Simulation summary

According to vdW-DF3-opt2, Au_Mg in Mg₂Ag₅Cu in Pbam, no. 55 (1 in 8) has a near-Fermi-level density of states (DOS, window half-width ≈ 0.4 eV) of 0.283 states/eV per atom. At the vdW-DF-C09 level, Li₂AgAsSe₂S₂ in Fmm2, no. 42 shows a cell volume per atom of 22.4 Å3/atom. According to PBEsol, the Ta₂VW₃ (110) surface in P4/mmm, no. 123 (6.7 Å film) has a near-Fermi-level density of states (DOS, window half-width ≈ 0.2 eV) of 1.036 states/eV per atom. According to PET-OMat-S (machine-learned potential), Zr3Ir2RhGa3 in P-62m (remark: without LO-TO splitting) has a highest-frequency Γ mode without LO–TO splitting of 235 cm-1. At the r2SCAN level, neutral V_Cu in BaCuBiTe₃ in P-1, no. 2 (36-atom cell) shows an average outward relaxation of the first-neighbor shell around the defect of 0.064 angstrom and a largest displacement of a host atom of 0.390 angstrom. At the WC level, Se_Te (next to 3 Ca and 3 La) in CaLa₃Te₄ in P6₃/mmc, no. 194 (12.5% Se) shows a near-Fermi-level density of states (DOS, window half-width ≈ 0.4 eV) of 0.613 states/eV per atom. According to PBEsol, Cu-site vanadium in T′-La₂CuO₄ (1 in 5) has an energy of substitution of -3.22 eV. At the PBEsol level, a film with its surfaces parallel to the (110) planes of Hf₃RhCu₂ (about 9 Å thick ({110} on the underlying cubic axes), with Ni for the outermost Cu) shows a near-Fermi-level density of states (DOS, window half-width ≈ 0.2 eV) of 0.860 states/eV per atom. At the revPBE0 level, AgCo₂GaF₈ in Cmmm, no. 65 (remark: not the ground state) shows a calculated widest DOS gap near the Fermi level EF of 4.323 eV, a calculated HOMO-LUMO energy gap ΔEHL of 4.323 eV and a largest atomic spin magnetic moment of 2.732 μB. According to HSEsol, the IrSbAs (001) surface in P2₁/c, no. 14 (8.8 Å film) has a WF of 4.86 eV. According to r2SCAN, the Mn₂GeO₄ (010) surface in Pbam, no. 55 (13.9 Å film) (remark: not the ground state) has a calculated bandgap of 0.59 eV. According to PBEsol, SrLa₄Ag₅ in P4/mmm, no. 123 has a formation enthalpy of -0.23 eV atom⁻¹. At the r2SCAN level, the CoPtNi₂ (100) surface in I4/mmm, no. 139 (9.0 Å film) shows a total magnetic moment per atom of 0.97 Bohr magnetons per atom. According to HSE06, Ga_Mg in Mg₂La₃Au₃Sn in Amm2, no. 38 (1 in 8) has a near-Fermi-level density of states (DOS, window half-width ≈ 0.4 eV) of 0.497 states/eV per atom. At the HSE06 level, neutral Na_Rb in Rb₂NaZrOF₅ in I4mm, no. 107 (30-atom cell) shows an average outward relaxation of the first-neighbor shell around the defect of -0.018 angstrom and a largest displacement of a host atom of 0.744 angstrom. At the WC level, Ag_Rh (next to 8 Cu and 4 Rh) in Rh₃Cu₄ in I4/mmm, no. 139 (16.7% Ag) shows a near-Fermi-level density of states (DOS, window half-width ≈ 0.4 eV) of 0.794 states/eV per atom. At the r2SCAN level, Bi_Mn in L12 MnPt₃ in Pm-3m, no. 221 (1 in 8) shows a spin polarisation near the Fermi level of 12.69 %, a net μ_spin per cell of 32.72 μB and a largest atomic spin magnetic moment of 4.206 μB. At the HSE06+D3(BJ) level, TaSn₂S₃Te₃ in Cm, no. 8 shows a calculated bandgap of 0.00 eV. According to HISS, neutral V_Al in Sc₃AlN₂ in P6₃/mmc, no. 194 (48-atom cell) has a near-Fermi-level density of states (DOS, window half-width ≈ 0.4 eV) of 0.266 states/eV per atom. According to PET-OMat-S (machine-learned potential), a neutral Fe-on-Ge antisite (site 2 of 3) in ZrFe6Ge6 in P6/mmm (39-atom cell, from the pure elements) (remark: not the ground state) has a ΔEf of 0.51 eV. According to rVV10, Cl_O in Sr₂CoO₂Br₂ in I4/mmm, no. 139 (1 in 10) has an energy of substitution of 2.23 eV. According to MS-B86bl, a neutral Hg vacancy (site 1 of 2) in CdHgZnSe3 in P3m1 (36-atom cell, from the pure elements) (remark: doubtful: it includes the strain energy of another functional's geometry) has a ΔEf of 1.87 eV. According to r2SCAN-L, the Ir₈Rh₂Co (001) surface in C2/m, no. 12 (11.6 Å film) (remark: doubtful: the run may have ended in a false, metastable or unconverged electronic or spin state) has a total magnetic moment per atom of 0.02 Bohr magnetons per atom. At the r2SCAN+rVV10 level, Ba₂LaRuO₆ in R-3, no. 148 (remark: not the ground state) shows a largest atomic spin magnetic moment of 1.812 μB. Measurements on Ba2LaRuO6 (P-1) find an ordered moment of 1.96 μB (powder, for Ru, neutron diffraction). According to PBEsol, Ga₃Al₃Sb₂PAs₃ in Cm, no. 8 has a calculated smallest valence-to-conduction band gap at the same k-point of 1.009 eV. At the r2SCAN level, the (001) surface of Sc6Ru5Sn in Immm (20.3 Å film) shows a near-Fermi-level density of states (DOS, window half-width ≈ 0.2 eV) of 0.627 states/eV per atom. At the PBEsol level, GdAu2Si2 in I4/mmm shows a unit-cell edge length a of 4.232 angstrom, a cell length c of 10.14 angstrom, a crystal density of 11.10 g/cm³, a mean nearest-neighbor separation of 2.571 angstrom and a separation of the closest pair of atoms of 2.295 angstrom. In the lab, it shows a = 4.244 Å (ThCr2Si2 type, X-ray powder diffraction). At the PBEsol level, Cl_O in BaMnCO₃F₂ in P6₃/m, no. 176 (1 in 18) shows a net μ_spin per cell of 29 μB and a largest atomic spin magnetic moment of 4.206 μB. According to HSE06, Zn_Ga (site 1 of 2) in Sc₃GaO₆ in R-3, no. 148 (1 in 4) has a calculated widest DOS gap near the Fermi level EF of 5.099 eV, a calculated HOMO-LUMO energy gap ΔEHL of 0.547 eV, a net μ_spin per cell of 1 μB and a largest atomic spin magnetic moment of 0.139 μB. At the PBEsol level, a film with its surfaces parallel to the (100) planes of Mg₂Ru₂Sn (about 10 Å thick (on the ordered crystal's own axes), with Zn for the outermost Mg) shows a near-Fermi-level density of states (DOS, window half-width ≈ 0.2 eV) of 0.892 states/eV per atom, a spin polarisation near the Fermi level of -8.88 % and a largest atomic spin magnetic moment of 0.308 μB. At the HISS level, the (100) surface of Cs2CuMnCl6 in I4/mmm (3.6 Å film) shows a total magnetic moment per atom of 0.40 Bohr magnetons per atom. At the HSE06 level, a neutral F vacancy (4-fold site) in KGeF3 in P21/m (30-atom cell) shows a calculated widest DOS gap near the Fermi level EF of 2.245 eV, a calculated HOMO-LUMO energy gap ΔEHL of 1.661 eV, a net μ_spin per cell of 1 μB and a largest atomic spin magnetic moment of 0.119 μB.